{"formula": "BaO6SrZr2", "sg": "Cmcm", "case": "-0.8% biaxial strain in the (001) plane", "xc": "HSE06@PBE", "calculated VBM–CBM gap [eV]": 5.24}
{"formula": "stannic sulfide", "sg": "I-42d", "xc": "LDA", "ρ_calc [g/cm^3]": 4.026, "nearest-neighbor distance averaged over all atoms [Å]": 2.402, "a [Å]": 5.372, "unit-cell parameter c [Å]": 10.45, "average Sn-site bond length (4 nearest neighbors) [Å]": 2.402, "experiment": "SnS2 (berndtite, P-3m1): density = 4.5 g/cm³ (synthetic)"}
{"formula": "CGeSi4Sn2", "sg": "Cm", "xc": "LDA", "volume [Å3/atom]": 20.0}
{"formula": "CrO3Zr", "sg": "Pnma", "xc": "PBEsol", "remark": "not the ground state", "volume [Å3/atom]": 11.6}
{"formula": "AsMn3Sn", "sg": "R-3m", "xc": "r2SCAN", "remark": "not the ground state; doubtful: it includes the strain energy of another functional's geometry", "ΔE_f [eV/atom]": 0.16}
{"formula": "titanium disulphide", "sg": "P-3m1", "case": "-1.2% biaxial strain in the (0001) plane", "xc": "GFN1-xTB (tight binding)", "remark": "doubtful: it relaxed to a cell whose proportions differ from the given one's by over 8%", "density of states N(E) averaged over approximately E_F ± 0.2 eV [states/eV per atom]": 0.319, "mean Fermi speed [10⁵ m/s]": 1.037, "strain-induced change in total energy [meV per atom]": 1.738, "mean in-plane stress (negative in compression) [GPa]": -1.565}
{"formula": "LiAlPI", "sg": "P63mc", "case": "+2% biaxial strain in the (0001) plane", "xc": "PBEsol", "a [Å]": 4.336, "unit-cell parameter c [Å]": 13.08, "ρ_calc [g/cm^3]": 2.991, "nearest-neighbor distance averaged over all atoms [Å]": 2.440, "minimum distance from Li to its nearest neighbors [Å]": 2.508, "distance from lithium to the furthest atom in its first coordination sphere [Å]": 2.508}
{"formula": "Al2InGa3As6", "sg": "P31m", "case": "+1.6% biaxial strain in the (0001) plane, other dimensions held", "xc": "PBEsol", "nearest-neighbor distance averaged over all atoms [Å]": 2.487, "minimum distance from As to its nearest neighbors [Å]": 2.460, "distance from arsenic to the furthest atom in its first coordination sphere [Å]": 2.642}
{"formula": "Al2AsP", "sg": "P3m1", "xc": "PBEsol+D3(BJ)-ATM", "electron effective mass [m₀]": 0.35}
{"formula": "NbO4Ta", "sg": "Cmmm", "case": "at 4 GPa", "xc": "LAK", "density of states N(E) averaged over approximately E_F ± 0.2 eV [states/eV per atom]": 0.439}
{"formula": "Al3B5Ge", "sg": "Amm2", "xc": "r2SCAN+D3(BJ)", "density of states N(E) averaged over approximately E_F ± 0.2 eV [states/eV per atom]": 0.181}
{"formula": "tantalum(III) nitride", "sg": "P-6m2", "case": "on the lattice of WN", "xc": "PBE", "single-crystal elastic constant C33 [GPa]": 904.3, "single-crystal elastic constant C44 [GPa]": 278.4}
{"formula": "CoCrCl6", "case": "sheet, +1% uniaxial strain along a shortest lattice vector", "xc": "PBEsol", "ionization potential [eV]": 6.43}
{"formula": "chalcopyrite zinc tin diphosphide", "sg": "I-42d", "case": "+2.4% biaxial strain in the (100) plane, other dimensions held", "xc": "PBEsol", "electron effective mass [m₀]": 0.05}
{"formula": "Ba2O6SnTi", "sg": "P4/mmm", "case": "+2.4% uniaxial strain along [001], other dimensions held", "xc": "r2SCAN", "remark": "doubtful", "hole effective mass m_h* harmonically averaged over directions [m₀]": 1.181}
{"formula": "HfO6Sr2Zr", "sg": "Pmm2", "case": "at 9 GPa", "xc": "PET-OMat-S (machine-learned potential)", "volume [Å3/atom]": 13.6}
{"formula": "B2Na4O5", "sg": "C2/c", "case": "-1% biaxial strain in the (100) plane", "xc": "HSE06@PBE", "calculated VBM–CBM gap [eV]": 5.48}
{"formula": "ClO4PY4", "sg": "P2/m", "xc": "PBE", "remark": "doubtful", "hole effective mass m_h* harmonically averaged over directions [m₀]": 0.873}
{"formula": "TaMo2C3", "sg": "P-6m2", "case": "-1.6% uniaxial strain along [0001]", "xc": "PBE", "density of states N(E) averaged over approximately E_F ± 0.4 eV [states/eV per atom]": 0.398, "strain-induced change in total energy [meV per atom]": 6.690, "uniaxial tensile stress (negative in compression) [GPa]": -12.53}
{"formula": "Cd3Se4Zn", "sg": "P-43m", "xc": "PBE", "B_0 [GPa]": 48}
{"formula": "AsIn3PSb", "sg": "Imm2", "case": "+0.75% biaxial strain in the (100) plane", "xc": "PET-MAD-S 1.6 (machine-learned potential)", "volume [Å3/atom]": 29.8}
{"formula": "AlHO2", "case": "2D form, +2.4% uniaxial strain in its plane, at right angles to a shortest lattice vector", "xc": "r2SCAN+D4", "ionization potential [eV]": 6.13}
{"formula": "Ge3Hf3N8", "sg": "P-6", "xc": "PBEsol", "electron effective mass [m₀]": 0.33}
{"formula": "Hf3O8Sn", "sg": "P-4m2", "xc": "vdW-DF-cx", "calculated VBM–CBM gap [eV]": 2.79}
{"formula": "α-quartz SiO2", "sg": "P3221", "case": "at 16 GPa", "xc": "PET-MAD-S 1.6 (machine-learned potential)", "volume [Å3/atom]": 10.0, "experiment": "SiO2 (P3221) at ambient pressure: volume = 12.56 Å³/atom (298 K, diffraction)"}
{"formula": "SnSi5Ge6", "sg": "C2", "case": "+2% uniaxial strain along [010]", "xc": "GFN1-xTB (tight binding)", "calculated VBM–CBM gap [eV]": 0.39}
{"formula": "MoO6Re", "sg": "P4/mmm", "xc": "r2SCAN", "density of states N(E) averaged over approximately E_F ± 0.2 eV [states/eV per atom]": 0.157}
{"formula": "AlAs2Ga2P", "sg": "I-4m2", "xc": "PBE+D3", "hole effective mass m_h* harmonically averaged over directions [m₀]": 0.163, "shear modulus (VRH average) [GPa]": 44.12, "Young's modulus (Voigt–Reuss–Hill average) [GPa]": 109.6, "single-crystal elastic constant C11 [GPa]": 138.5, "single-crystal elastic constant C12 [GPa]": 24.02}
{"formula": "fluorite PrO2", "sg": "Fm-3m", "case": "at 12 GPa", "xc": "PBEsol", "volume [Å3/atom]": 12.1, "experiment": "PrO2 (Fm-3m) at ambient pressure: volume = 13.08 Å³/atom (diffraction)"}
{"formula": "sodium monoxide", "sg": "Fm-3m", "case": "+2.4% uniaxial strain along [111]", "xc": "LDA", "strain-induced change in total energy [meV per atom]": 1.706, "uniaxial tensile stress (negative in compression) [GPa]": 1.711}
{"formula": "ZnSiO3", "sg": "R32", "case": "+2% biaxial strain in the (0001) plane", "xc": "SevenNet-l3i5 (machine-learned potential)", "volume [Å3/atom]": 9.5, "experiment": "unstrained ZnSiO3 (C2/c): volume = 11.05 Å³/atom (diffraction)"}
{"formula": "Cd4HgTe6Zn", "sg": "Pm", "xc": "r2SCAN", "volume [Å3/atom]": 34.1}